Computed values

Task: estimate the r2SCAN+rVV10 result for Zn8SnS8Cl4 (P-42m).
Answer: average volume per atom 21.5 Å³/atom

Q: What does r2SCAN+rVV10 give for Sr<sub>2</sub>C<sub>3</sub> (C2/m)?
A: The average volume per atom is 17.2 Å³/atom.

Q: What does r2SCAN+rVV10 give for Al<sub>8</sub>O<sub>7</sub>Cl<sub>8</sub> (P2<sub>1</sub>/m)?
A: The average volume per atom is 15.2 Å³/atom.

Q: What does r2SCAN+U give for Fe<sub>3</sub>Al<sub>2</sub>Si<sub>3</sub>O<sub>12</sub> (Cc)?
A: The average volume per atom is 9.6 Å³/atom.
Experiment gives Fe3Al2Si3O12 (Ia-3d) a volume of 9.51 Å³/atom (diffraction).

Task: estimate the DFT (PBEsol) result for LiRuAl<sub>2</sub> (P4/mmm).
Answer: average volume per atom 13.8 Å³/atom

Q: What does r2SCAN meta-GGA give for CaMgBe<sub>4</sub>N<sub>4</sub> (P-3m1)?
A: The average volume per atom is 8.3 Å³/atom.

Q: What does r2SCAN+rVV10 give for CsLiZn<sub>12</sub>Al<sub>2</sub> (Amm2)?
A: The average volume per atom is 17.8 Å³/atom.

Q: What does r2SCAN meta-GGA give for UV30C30H (R-3)?
A: The average volume per atom is 9.1 Å³/atom.

Q: What does r2SCAN meta-GGA give for Ti<sub>6</sub>N<sub>7</sub> (P3) (spin polarization neglected)?
A: The average volume per atom is 10.1 Å³/atom.

Q: What does HSE06+D3 give for SbAsTeSeS (P2<sub>1</sub>/c)?
A: The average volume per atom is 25.8 Å³/atom.

Task: estimate the r2SCAN+rVV10 result for Rh<sub>2</sub>Ge<sub>3</sub>Te<sub>3</sub> (Cc).
Answer: average volume per atom 22.0 Å³/atom

Task: estimate the r2SCAN+rVV10 result for Ba8Fe3GaS16 (Pm).
Answer: average volume per atom 25.6 Å³/atom